DFT results

rev-vdW-DF2 predicts that a freestanding sheet of ordered SnS₀.₅Se₀.₅ (Pmc2₁, No. 26) (1 layer) has a mean nearest-neighbor separation of 2.655 Å, a vertical distance between the top and bottom atoms of 2.874 Å, a unit cell dimension a of 4.158 Å and a lattice parameter b of 4.329 Å. LAK gives a Te-on-Sb substitution (next to 4 Al) in ordered Ga₀.₂Al₀.₈Sb (Imm2, No. 44) (20% Te) a calculated maximum gap around the Fermi energy of 1.078 eV and a calculated HOMO-LUMO energy gap ΔE_HL of 0.000 eV. When Ga0.2Al0.8Sb (alloy, F-43m) is measured, the band gap is 1.49 eV (300 K, cast ingot, p-type 8.6e17 to 2.8e18 cm-3, optical). PBEsol predicts that ordered Na₀.₂₅Li₀.₇₅H (Pm3̄m, No. 221) has a largest normal-mode wavenumber at the simulation cell's Brillouin-zone center of 1139 cm^-1 and a mixing energy relative to NaH and LiH in the Fm3̄m structure of 53.26 meV/atom. PBEsol gives the (110) surface plane of rock-salt lutetium monosulfide (7.5 Å film) a specific surface energy of 1.2 J m⁻². HSE03 predicts that In₂GaAlSbAs₃ (Cm, No. 8) (remark: doubtful: it includes the strain energy of another functional's geometry) has a mixing energy relative to In₂GaAlSb₄ and In₂GaAlAs₄ in the Cm structure of 35.29 meV/atom. PBEsol gives the (010) surface of AgCuS (Cmcm) (13.5 Å film) an ionisation energy of 4.8 eV. HSE06 gives the (11-20) surface of Pb3Sn2SSe4 (R3m) (8.5 Å film) an ionisation energy of 4.8 eV. PBEsol gives ordered GaP₀.₂₅As₀.₇₅ (R3m, No. 160) a unit cell dimension a of 3.964 Å and a lattice constant c of 38.80 Å. r2SCAN predicts that Al₂ZrO₅ (Cmcm, No. 63) has a directional harmonic mean hole mass ⟨1/m_h*⟩⁻¹ of 1.183 m₀. HSE06@PBE gives the (112̄0) surface plane of ordered PbS₀.₅Se₀.₅ (P3m1, No. 156) (10.1 Å film) a calculated electronic band gap of 2.0 eV. In the lab, bulk PbS0.5Se0.5 (alloy, Fm-3m) shows a band gap of 0.33 eV (300 K). PBE gives the (010) surface plane of calcium carbide-II (C2/c, No. 15) (4.1 Å film) a calculated minimum direct energy gap of 3.470 eV. PBEsol gives a Si-on-Al substitution in CaF2-type platinum dialuminide (1 in 16) a unit cell dimension a of 5.883 Å, an average distance from the impurity site to the 4 nearest atoms of 2.493 Å and a lattice volume change on a per-atom basis of -0.664 %. PBEsol predicts that the (010) surface plane of Fe₂SiP (Pmc2₁, No. 26) (17.7 Å film) (remark: doubtful) has a density of states within about 0.2 eV of the Fermi energy of 1.016 states/eV per atom. PBEsol gives an As-on-Ge substitution (next to 1 C) in Ge₃Si₂C (Cm, No. 8) (1 in 18) a ΔE_sub of 0.5 eV. MACE-MPA-0 (machine-learned potential) gives GeSi₃C₃Sn (Cm, No. 8) a bulk modulus B of 123 GPa. r²SCAN+D4 gives a neutral Ga-on-Al antisite in Cu2AlGaO4 (P-3m1) (32-atom cell) a calculated maximum gap around the Fermi energy of 1.471 eV and a calculated HOMO-LUMO energy gap ΔE_HL of 1.471 eV. In experiments on undoped CuAl0.5Ga0.5O2 (alloy, R-3m), the band gap is 2.84 eV (optical absorption). r2SCAN predicts that a S-on-N substitution (next to 2 Mo and 4 Ti) in Ti₄MoN₅ (C2/m, No. 12) (1 in 15) has a density of states within about 0.4 eV of the Fermi energy of 0.394 states/eV per atom. PBE gives TaVN₂ (P6̄m2, No. 187) an atomic volume of 10 Å³/atom. PBEsol gives the neutral N interstitial in Au₂Cu (P3̄m1, No. 164) (27-atom cell, Au-rich) (remark: doubtful: it includes the strain energy of another functional's geometry) a formation energy E_f of 1.8 eV. PBE predicts that the (001) surface of MnTe2 (Pa-3) (6.3 Å film) (remark: doubtful) has a density of states within about 0.2 eV of the Fermi energy of 0.422 states/eV per atom and a near-E_F spin polarization of -40.13 %. PBE gives MoGeSi (I4mm, No. 107) an atomic volume of 14 Å³/atom. MEAM (force field) gives the (110) surface plane of NiCu₂ (Fm3̄m, No. 225) (11.4 Å film) a specific surface energy of 1.0 J m⁻². PBEsol predicts that the (112̄0) surface plane of Hf₂CH (R3̄m, No. 166) (6.5 Å film) has a density of states within about 0.2 eV of the Fermi energy of 0.665 states/eV per atom. PBE+D3(BJ) predicts that the (110) surface plane of alpha-copper indium diselenide (8.3 Å film) has an ionisation energy of 4.8 eV. Measurements on CuInSe2 (I-42d) find an ionisation energy of 5.65 eV (single crystal, (011) face, photoelectron spectroscopy). rev-vdW-DF2 predicts that Sn₂MgO₃ (Cmme, No. 67) has a unit cell dimension a of 5.495 Å, a lattice parameter b of 16.41 Å, a lattice constant c of 4.811 Å, a crystal density of 4.742 g/cm3, a mean nearest-neighbor separation of 2.115 Å and an average interlayer distance d of 4.811 Å. r2SCAN predicts that the (100) surface plane of Cd₃SSe₂ (Imm2, No. 44) (8.6 Å film) has a mean nearest-neighbor separation of 2.539 Å, a z_max − z_min of the slab's atomic positions of 6.932 Å and a shortest interatomic distance d_min of 2.478 Å. PBE predicts that rock-salt strontium selenide has a relative permittivity ε_r (electronic contribution, averaged over directions) of 5.185, a directionally averaged long-wavelength refractive index of 2.277 and a refractive index difference n_e − n_o of 0.000. Experimentally, SrSe (Fm-3m) has an electronic permittivity of 4.24 and a refractive index of 2.22 (at 589 nm). r²SCAN+D3(BJ) predicts that W4S5Se3 (Pm) has a unit cell dimension a of 5.567 Å, a lattice parameter b of 3.217 Å, a lattice constant c of 12.72 Å and an interaxial angle β in the conventional cell of 90.43 degrees. rVV10 gives the (010) surface plane of SiO₂ (silica) (Cc, No. 9) (13.1 Å film) an ionisation energy of 6.6 eV. In the lab, SiO2 (amorphous) shows an ionisation energy of 9.4 eV. LAK predicts that a freestanding sheet of LuNbS₆ (Pm, No. 6) (2 layers) (remark: doubtful) has a WF of 6.2 eV. HSE06@PBE gives a W-on-Mo substitution in a sheet of MoS₂ (molybdenum disulphide) (1 in 12) a calculated maximum gap around the Fermi energy of 2.246 eV and a calculated HOMO-LUMO energy gap ΔE_HL of 2.246 eV. r2SCAN gives the (0001) surface plane of Ti₂O₃ (titanium(III) oxide) (R3̄c, No. 167) (11.5 Å film) a density of states within about 0.2 eV of the Fermi energy of 0.854 states/eV per atom.